Formula & Symmetry & System & Method & Remark & Result & experiment \\
\hline
one NH3 molecule on free-standing nanoporous graphene (a C10 unit of two fused rings removed, 8 edge atoms each passivated by one H) & - & - & transition-state theory on r2SCAN+rVV10 & not checked against measurements; rough, by a factor of ten or more; no tunnelling & log10(k/s⁻¹) for crossing the permeation barrier, per pore, from the gas at 1 bar and 25 °C 3.4; log10 of the permeation rate prefactor (s⁻¹ per pore, from the gas phase at 1 bar, 25 °C) 4.8; log10(k/s⁻¹) for crossing the permeation barrier, per pore, from the gas at 1 bar and 400 °C 4.9; log10 of the permeation rate prefactor (s⁻¹ per pore, from the gas phase at 1 bar, 400 °C) 5.6 & - \\
a 3-atom Rh cluster on monolayer MoTe2 & - & lowest form found, unreacted with the surface & rev-vdW-DF2 & the same calculation in r2SCAN+rVV10 missed its lab check; rests on an intact structure that is metastable against reacting with the surface & average adatom–adatom binding energy per atom of the cluster, isolated-adatom reference (positive = attractive) 0.42 eV; energy per metal atom referenced to the bulk phase of the metal 2.32 eV; binding energy per atom relative to free atoms (positive = bound) 3.79 eV & - \\
TaLiO3 & #161 & LiNbO3-type, uniaxial strain perpendicular to (0001), lateral lattice parameters fixed & r2SCAN & past the first instability in r2SCAN; on a coarse k-mesh that may miss the band edges & band-gap energy at the highest point of the r2SCAN stress–strain curve 4.51 eV & - \\
ZrO2 (Pca2₁) doped with Ti at 6.25% of the cation sublattice & - & (111)-oriented film, ε = +3% (biaxial), one Zr30Ti2O64 special quasirandom structure, monodomain, x1 along the long cell axis, x3 along P referenced to fluorite & r2SCAN+rVV10 & the polar phase is strongly distorted & frozen-ion piezoelectric constant e33 0.55 C m⁻²; internal-strain part of the piezoelectric stress constant e33 -3.43 C m⁻²; clamped-ion component C33 of the elastic tensor 419 GPa & - \\
θ-Al2O3 & #12 & vacant Al site (Vac_Al), charge -2, spin 1/2, on the Al site with 4 O at a mean 1.77 Å, about Cs symmetry, nucleus: Al with 4 O at 1.75 to 1.77 Å, 4.31 Å from the atom with the most spin, mean of 2 alike & r2SCAN on HSE06 geometries & - & N↑ − N↓ in the atom's Voronoi cell 0.001 electrons & - \\
pyridine adsorbed on bare amorphous InGaZnO4 & - & molecular adsorbate, areal density 0.86 nm⁻² & HSE06-D3//r2SCAN+rVV10 & not checked against measurements; one small patch, and a learned potential made the glass & electronic adsorption energy ΔE_ads, exothermic negative -1.93 eV & - \\
4H-SiC & - & P substitutional on C neighboring a vacant C site (P_C–Vac_C), global-minimum configuration found for each charge state & DD-r2SCAN & not checked against measurements & min eig(Pij), elastic dipole tensor, q = -1, EF − E_VBM = 0 (positive for expansion) -4.2 eV; intermediate principal value of the elastic dipole tensor (positive = expansive) for charge state -1, Fermi level at the VBM 20.6 eV; largest elastic dipole eigenvalue at charge -1, Fermi energy at the valence-band maximum (positive if the lattice expands) 31.0 eV & - \\
pristine (100) surface of TiN & - & reaction MoO2Br2 → MoO2Br2* (between the inhibitors) at a full inhibitor layer of aniline (bound by aniline → C6H6N* + ½ H2; 4.5 per nm²), lateral cell area: 1.78 nm² & rev-vdW-DF2//r2SCAN+rVV10 & not checked against measurements; its electronic state is in doubt; the top may be a constrained point on the way into the layer & ΔE‡ (from the adsorbed state) 0.99 eV & - \\
gas-phase reaction Ti2I8 → 2 TiI4 & - & - & r2SCAN-D4//PBE0-D3(BJ) & not checked against measurements & ΔH_diss(298 K) 11.3 kJ mol⁻¹ & - \\
Ir(C2H4)* → Ir* + C2H4* on the Ir(211) surface & - & - & harmonic transition-state theory on rev-vdW-DF2 & this method missed its lab check on barriers & log₁₀ of the forward rate constant kf (s⁻¹) at 200 °C 5.2; log₁₀ of the forward rate constant kf (s⁻¹) at 300 °C 6.5; log₁₀ of the forward rate constant kf (s⁻¹) at 400 °C 7.3; 300 °C reverse rate constant per site at unit coverages, log10(k/s⁻¹) 7.2 & - \\
I atom transfer from adsorbed WOI3 to the Si-terminated (112) surface of tetragonal WSi2, leaving WOI2* & - & - & harmonic transition-state theory on rev-vdW-DF2 & this method missed its lab check on barriers; the surface itself rearranges & log₁₀ of the forward rate constant kf (s⁻¹) at 200 °C 12.2; log₁₀ of the forward rate constant kf (s⁻¹) at 300 °C 12.2; log₁₀ of the forward rate constant kf (s⁻¹) at 400 °C 12.3; 300 °C reverse rate constant per site at unit coverages, log10(k/s⁻¹) 6.8 & - \\
clean Ru(0001) & - & reaction Mo(cht)(CO)3 → C10H7MoO3* + H* (by C-H scission; Mo(cht)(CO)3 = tricarbonyl(cycloheptatriene)molybdenum), supercell area 1.01 nm², p_gas = 10 Pa & transition-state theory on optB88-vdW//r2SCAN+rVV10 & r2SCAN+rVV10 missed its lab check on sticking probabilities; the adsorbed molecule has a nearly broken bond & activation energy for reaction out of the adsorbed state from the Arrhenius equation at 250 °C 0.89 eV; log10(k/s⁻¹) from the adsorbed state at 250 °C 5.1 & - \\
Br/Si(100), coverage 6.8 Br nm⁻², adsorbed on the clean p(2×2) buckled-dimer reconstruction & - & reaction Br(g) → Br(surface), lateral cell area of 1.18 nm² & HSE06//r2SCAN+rVV10 & r2SCAN+rVV10 missed its lab check on metals & mean reaction energy between zero coverage and this coverage -3.39 eV & - \\
monoclinic (P21/c) Hf0.5Zr0.5O2 with Si on 6.25% of the cation sites & - & clamped to the polar phase's (001) plane at -2% biaxial strain, in its own lowest orientation, one quasi-random Hf15Zr15Si2O64 cell & r2SCAN+rVV10 & the monoclinic phase is strongly distorted & average effective coordination number of Si 4.7; mean bond length of silicon atoms 1.734 angstrom; average effective coordination number of Hf 6.4; mean bond length of hafnium atoms 2.108 angstrom; average effective coordination number of Zr 6.4; mean bond length of zirconium atoms 2.119 angstrom & - \\
Ge & #227 & four-layer ABAB-stacked (hexagonal) inclusion on (111), interface pair recurring every 53 Å & TASK on r2SCAN geometries & not checked against measurements & calculated band gap reduction 0.229 eV; valence band maximum relative to that of the perfect crystal 0.084 eV; CBM shift relative to the perfect crystal -0.145 eV & - \\
bare zinc-blende ZnS(110) & - & recoil ejection of S from the surface, momentum imparted along the outward normal to S lying 0.01 Å below the uppermost atom and held to the surface by 3 S-Zn bonds, 1.22 nm² surface cell at 0 K & r2SCAN molecular dynamics & not checked against measurements & minimum recoil energy for ejection 7.62 eV; minimum recoil energy for ejection over the removal energy at frozen geometry 1.13 & - \\
LaAlO3 in the amorphous state & - & reaction La-O + NH3 → La-NH2 + H-O of one molecule with one La-O bond, for the bond with the lowest-energy transition state found & r2SCAN on r2SCAN+rVV10 geometries & barely checked against measurements; a learned potential made the glass; probably about 0.2 eV too low, to judge by coupled cluster on molecules; the search is unsure in glasses with a metal; the attacked bond doesn't fully break & transition-state energy above the molecule's lowest state beside the bond 0.44 eV & - \\
amorphous SiO2 with 4.1 OH per nm² & - & reaction OH* + Si(nBu)(OH)3 → C4H11O3Si* + H2O (Si(nBu)(OH)3 = butyltrihydroxysilane), 1.45 nm² cell & optB88-vdW//r2SCAN+rVV10 & r2SCAN+rVV10 missed its lab check on barriers; one patch of a glass that a learned potential made; the adsorbed and transition states count from slightly different forms of the surface; the reference surface relaxed to a lower form; the slab has a lower form & ΔE‡ (from the adsorbed state) 1.51 eV & - \\
amorphous In-Ga-Zn oxide (In:Ga:Zn = 5:1:6) & - & O atom (bonded to 3 In and 1 Zn; 2.90 Å from the defect) at interstitial H (charge +1; as a hydroxyl; nearest metals In at 2.5 Å, In at 2.7 Å, In at 2.7 Å, Zn at 2.8 Å and Zn at 3.0 Å) & LAK on r2SCAN geometries & such values missed their lab check; a learned potential made the glass & ¹⁷O C_Q 2.96 MHz & - \\
Ru2YSi2 & #139 & - & r2SCAN & - & a 4.165 angstrom; c-axis lattice parameter 9.539 angstrom & a = 4.158, c = 9.546 Å (ThCr2Si2-type body-centered tetragonal, quoted experimental structure) \\
non-crystalline In–Ga–Zn oxide with [In]:[Ga]:[Zn] = 1:1:4 & - & Zn atom (bonded to 5 O; 3.28 Å from the defect) at interstitial H (charge -1; as H on metal; nearest metals Zn at 1.7 Å, Zn at 1.8 Å, Zn at 2.2 Å, Zn at 2.7 Å and Zn at 2.9 Å) & LAK on r2SCAN geometries & such values missed their lab check; a learned potential made the glass; usually not the lowest form at this charge & nuclear quadrupole coupling constant C_Q of ⁶⁷Zn -19.2 MHz & - \\
m-HfO2 & - & Co substitutional on Hf (Co_Hf), charge -2, spin 3/2, about C1 symmetry, nucleus: Co with 6 O at 2.06 to 2.29 Å, part of the defect and with the most spin & r2SCAN on HSE06 geometries & not checked against measurements & e²Qq/h (⁵⁹Co) 60.7 MHz & - \\
gaseous Ir(SiH3)(CO)3 & - & - & ωB97X-D3(BJ) & - & μ 1.49 D & - \\
aqueous-phase hydrolysis of the Ge-O linkage by water in the Ge(OH)F2-OGe(OH)3 cluster representing GeO2 & - & microsolvated by 3 additional waters, in pure water, associative channel & ωB97M-V/SMD//B3LYP-D4 & this method missed its lab check; the change with temperature is unreliable & Gibbs energy of activation at 80 °C taken as the largest increase from the reactants or any preceding minimum on or off the reaction path 22.0 kJ mol⁻¹; base-10 logarithm of the per-bond Eyring rate (s⁻¹) in neat water at 80 °C 9.6; Gibbs energy of activation at 160 °C taken as the largest increase from the reactants or any preceding minimum on or off the reaction path 37.4 kJ mol⁻¹; base-10 logarithm of the per-bond Eyring rate (s⁻¹) in neat water at 160 °C 8.4 & - \\
(001) face of bare monoclinic WO3 & - & ordered monolayer of the thiol C18H38S (R-SH → RS* + H*, R = octadecyl, H* on a surface anion), 2-molecule cell, 3.69 molecules/nm² & r2SCAN+rVV10 on rev-vdW-DF2 geometries & not checked against measurements; protons moved, so the layer isn't quite the equation's product & SAM formation energy per molecule vs the unfunctionalized surface and gas-phase precursor (negative if exothermic) -2.46 eV & - \\
bare, unpassivated (110) RuAl & - & surface Ru atom (bonded to 6 Al and 4 Ru, and to S of the adsorbate; 0.2 Å above the adsorbate-free surface's top heavy atom) beside reacted SF6 (split into F3S (on Ru), 2 × F (on Al and Ru) and F (on Al)), coverage 1.00 × 10¹⁴ cm⁻² & PBEsol ΔSCF on r2SCAN+rVV10 geometries & its lab check passed, but had no case like this; other products may be lower & binding energy offset of the ruthenium 3d5/2 photoemission peak from the substrate's own peak 0.75 eV & - \\
hydrogenated a-SiCN containing 21 atom % H (Si46N32C26H28 supercell) & - & one N2 molecule & transition-state theory on r2SCAN on r2SCAN+rVV10 geometries & not checked against measurements; the glass is a bond-switching model; for the intact gas, which may also react with the glass; may be too low, as a cell with no path isn't counted; uncertain by an order of magnitude or more; a real film may be far more permeable; in some cells the gas only turns or shifts at the saddle, or the gas is partly an ion, which semilocal DFT favours, or the top is approximate, as no saddle converged & base-10 logarithm of the dilute-gas permeability P in mol/(m s Pa) at 25 °C, median across 4 cells -55.1; base-10 logarithm of the dilute-gas permeability P in mol/(m s Pa) at 200 °C, median across 4 cells -40.5; base-10 logarithm of the dilute-gas permeability P in mol/(m s Pa) at 400 °C, median across 4 cells -33.0 & - \\
the gas-phase dissociative ionization e⁻ + V(OH)2 → V(OH)⁺ + OH + 2 e⁻ & - & - & CCSD(T)//ωB97X-D3(BJ) & not checked against measurements & Eth (thermochemical, 0 K) 12.20 eV & - \\
reaction Al(Cp)* → Al* + (Cp)* on Al-terminated θ-CuAl2(001) & - & - & rev-vdW-DF2 & this method puts whole depositions too far uphill & reaction energy at infinite separation of the adsorbed species -0.37 eV & - \\
Mo(CO)6 adsorbed on the clean InP(110) surface & - & molecular adsorbate, areal density 0.68 nm⁻² & r2SCAN+rVV10 & - & surface distortion energy 0.01 eV; distortion energy of the adsorbate, E_dist,ads 0.02 eV; interaction term of the adsorption energy, with adsorbate and surface in their deformed geometries -0.67 eV; non-local van der Waals contribution to the adsorption energy -0.37 eV & - \\
Ta(CH3O)2N* → Ta(CH3O)N* + CH3O* on TaN(10-11) (ε phase, N-term.) & - & - & rev-vdW-DF2 & an earlier saddle may be higher & transition-state Ta–O bond length for the bond being broken 3.20 angstrom; magnitude of the TS imaginary frequency with the slab atoms held fixed 98 cm-1; q_Bader(ads) at the TS -0.52 e; zero-point energy correction to the forward activation energy -0.03 eV & - \\
cubic Y2O3 & #206 & interstitial H (H_i), charge 0, spin 1/2, about C3 symmetry, nucleus: Y with 6 O at 2.25 to 2.33 Å, 4.43 Å from the atom with the most spin, mean of 3 alike & r2SCAN on HSE06 geometries & this charge is never the stable one; the isotropic part lacks core polarization & isotropic HFCC of ⁸⁹Y -2.18 MHz; anisotropic ⁸⁹Y hyperfine parameter b (A∥ = a + 2b) -0.26 MHz & - \\